When rock-salt SrS is calculated with PET-MAD-S 1.6 (machine-learned potential), the mean atomic volume is 27.7 Å^3/atom. Experiment gives it a volume of 27.27 Å³/atom (diffraction).
When CuO in P4$_2$/mmc is calculated with AM05, the mean atomic volume is 10.7 Å^3/atom. Experiment gives CuO (C2/c) a volume of 10.13 Å³/atom (diffraction).
We ran PET-OMat-S (machine-learned potential) on AgAuCd$_2$Sb$_2$ in R3m (remark: doubtful: it relaxed to a cell whose proportions differ from the given one's by over 8%) and found that its mean atomic volume is 24.9 Å^3/atom.
We ran GFN1-xTB (tight binding) on W3MoS8 in P-6m2 (-1.5% biaxial strain in the (0001) plane) and found that its mean atomic volume is 16.7 Å^3/atom.
We ran r²SCAN+D3(BJ) on ZnGeO$_3$ in R3m and found that its mean atomic volume is 11.4 Å^3/atom.
We ran PET-MAD-S 1.6 (machine-learned potential) on Sc$_5$In$_2$N$_7$ in Immm (Immm order with 29% unlike pairs) and found that its mean atomic volume is 11.6 Å^3/atom.
We ran MACE-MPA-0 (machine-learned potential) on CaPb$_5$SnGeO$_2$ in Amm2 and found that its mean atomic volume is 25.4 Å^3/atom.
When In$_2$ScAlN$_4$ in Pm is calculated with PET-OMAD-S (machine-learned potential), the mean atomic volume is 13.8 Å^3/atom.
When TiSi$_3$C$_4$ in P$\bar{4}$m2 (+1.2% uniaxial strain along [001]) is calculated with GFN1-xTB (tight binding), the mean atomic volume is 11.4 Å^3/atom.
We ran PBE on RuCo$_3$Ge$_2$Si$_2$ in Cm (-2% biaxial strain in the (001) plane) and found that its mean atomic volume is 13.0 Å^3/atom.
When CdCl$_2$ in R$\bar{3}$m is calculated with PBE+D3, the mean atomic volume is 25.4 Å^3/atom. In the lab, it shows a volume of 24.94 Å³/atom (diffraction).
We ran r²SCAN on SnSi$_7$ in P$\bar{4}$3m and found that its mean atomic volume is 21.7 Å^3/atom.
We ran PBE on WMo in R-3m and found that its mean atomic volume is 16.3 Å^3/atom.
When Cd$_2$SSe in P$\bar{4}$m2 (-1.5% biaxial strain in the (001) plane) is calculated with PET-OMat-S (machine-learned potential), the mean atomic volume is 27.7 Å^3/atom.
We ran PET-OMAD-S (machine-learned potential) on AlBN$_2$ in P3m1 (-3% biaxial strain in the (0001) plane) and found that its mean atomic volume is 7.8 Å^3/atom.
We ran PBEsol on PtAg in P$\bar{6}$m2 and found that its mean atomic volume is 15.7 Å^3/atom.
We ran PBE on RbGeBr2I in P4/mmm (at 4 GPa) and found that its mean atomic volume is 32.1 Å^3/atom.
We ran PBE on Al$_3$As$_2$Sb in P3m1 (remark: doubtful) and found that its mean atomic volume is 25.7 Å^3/atom.
We ran MACE-MPA-0 (machine-learned potential) on Al3PAsSb in Cm and found that its mean atomic volume is 24.2 Å^3/atom.
When YH$_2$F in P4/mmm is calculated with PBEsol, the mean atomic volume is 19.2 Å^3/atom.
We ran PBEsol on NaMnP in P4/nmm and found that its mean atomic volume is 16.1 Å^3/atom.
We ran PBE on In$_2$PAs in P$\bar{4}$m2 (-3% biaxial strain in the (001) plane) and found that its mean atomic volume is 27.1 Å^3/atom.
When cubic TiC is calculated with MS2, the mean atomic volume is 10.1 Å^3/atom. As measured, it has a volume of 10.13 Å³/atom (diffraction).
We ran EAM (force field) on Pt$_2$NiCuAl$_{12}$ in P3m1 (at 20 GPa) and found that its mean atomic volume is 13.5 Å^3/atom.